Calculated properties

Calculations on UPS (P4/nmm) with GGA-PBEsol yield a magnetic moment of 0.65 μB per atom. Experiment gives UPS (P4/nmm) a saturation moment per atom of 0.3433 μB (single crystal, 20 K, vibrating-sample magnetometry).
Calculations on a film, in (010) orientation, of Al2 Mg2 Zn3 (about 10 Å thick (on the ordered crystal's own axes)) with r²SCAN yield a work function of 4.20 eV.
With HSE, we obtain for Ta4Cr7Mo (P2/m) (far pair) (remark: doubtful: it includes the strain energy of another functional's geometry) an interaction energy of the pair (negative for attraction) of -0.005 eV.
Calculations on the P_O defect in Cl4 Mo1 O1 (I4) (1 in 4) with LDA (remark: doubtful: it includes the strain energy of another functional's geometry) yield a substitution energy of 5.56 eV.
Calculations on the Sn_In defect (site 1 of 2) in In2 N4 Sc1 Y1 (P4mm) (1 in 8) with GGA-PBEsol yield a calculated widest gap near the Fermi level of 0.644 eV and a calculated gap between filled and empty levels of 0.000 eV.
With GGA-PBEsol, we obtain for the neutral v_Pt defect (site 3 of 4) in Hf2 Pd1 Pt9 (P4/mmm) (24-atom cell, from the pure elements) (remark: doubtful) a formation energy of 2.15 eV.
With r²SCAN, we obtain for the (001) facet of Co2 Ni4 Pd3 (C2/m) (22.0 Å film) a magnetic moment of 0.90 μB per atom.
With r²SCAN, we obtain for the neutral Co_Rh defect in Co1 La8 Rh3 (R-3m) (24-atom cell) a mean outward shift of the defect site's first shell of neighbours of -0.079 Å and a largest shift of a host atom of 0.097 Å.
Calculations on Co5 Ir1 (Cm) with PBEsol+DMFT yield a largest lasting moment of a d shell in the paramagnet of 0.731 μB, a largest instantaneous moment of a d shell of 1.617 μB and a mass enhancement of the quasiparticles of 1.961.
Calculations on the Zn_Cu defect in Ag1 Cu1 La1 Y1 (P4mm) (1 in 8) with vdW-DF2 yield a density of states within about 0.4 eV of the Fermi level of 0.976 states/eV per atom.
With r²SCAN, we obtain for the Zn_Ag defect in a sheet of Ag2 Cl6 Hf1 (1 in 8) an electron affinity of 4.14 eV.
With GGA-PBEsol, we obtain for the (10-10) facet of Au1 In1 Sc1 (P6_3/mmc) (12.4 Å film) a density of states within about 0.2 eV of the Fermi level of 0.633 states/eV per atom.
With LDA, we obtain for a neutral Pt vacancy (next to 6 Te) in Pt5Se6Te4 (P-1) (30-atom cell, from the pure elements) (remark: doubtful: it includes the strain energy of another functional's geometry) a formation energy of 2.32 eV.
With B3LYP, we obtain for the neutral H_i defect in Cd1 Mg1 S6 Zn4 (P3m1) (36-atom cell) (remark: doubtful) a net spin moment of the cell of 0.500 μB and a largest spin moment on one atom of 0.124 μB.
With MACE-MPA-0 (machine-learned potential), we obtain for the Pb_Ag defect (6-fold site) in Ag2 Ba1 Bi2 (P-1) (1 in 12) a substitution energy of 0.50 eV.
Calculations on the Ba_Ca defect (4-fold site) in Ca4 N2 Pd1 (Cmcm) (1 in 16) with HSE yield a calculated widest gap near the Fermi level of 0.776 eV and a calculated gap between filled and empty levels of 0.776 eV.
With HISS, we obtain for Al2 Nb1 W12 (I4/m) a calculated band gap of 0.00 eV.
With LDA, we obtain for Hf1 Pd3 Te10 V1 (P1) a density of states within about 0.4 eV of the Fermi level of 0.507 states/eV per atom, a spin polarisation near the Fermi level of 14.58 % and a largest spin moment on one atom of 0.769 μB.
With GGA-PBEsol, we obtain for the (10-11) facet of Ni3 Rh2 (R-3m) (8.9 Å film) a density of states within about 0.2 eV of the Fermi level of 1.720 states/eV per atom, a spin polarisation near the Fermi level of -31.98 % and a largest spin moment on one atom of 0.765 μB.
With r2SCAN+SOC, we obtain for the (101) facet of Ir2 Mo1 (I4_1/amd) (7.6 Å film) a work function of 4.88 eV.
With r²SCAN, we obtain for the (010) facet of Ag1 Cl7 Cs2 (I4/mmm) (15.1 Å film) an ionization energy of 7.16 eV.
With SevenNet-0 (machine-learned potential), we obtain for the Sb_Co defect in β-CoAl (1 in 16) a substitution energy of 2.87 eV.
Calculations on the (001) facet of Ca1 Cu1 Sc1 Se3 (P2_1/m) (16.9 Å film) with HSE yield a mean distance to the nearest neighbour of 2.620 Å, a distance between the film's outermost nuclei of 14.94 Å and a shortest distance between two atoms of 2.436 Å.
With GGA-PBEsol, we obtain for a neutral Pt vacancy in Ca2RhPt3 (R-3m) (24-atom cell, from the pure elements) a formation energy of 2.60 eV.